How well do first-principles methods describe TmMn2Ge2 (I4/mmm)?

Lattice constant a. Calculations give 3.881 Å with PBEsol. In the lab it is 3.954 Å (polycrystal, 300 K, powder X-ray diffraction).

Lattice constant c. Calculations give 10.69 Å with PBEsol. Measurements give 10.823 Å (polycrystal, 300 K, powder X-ray diffraction).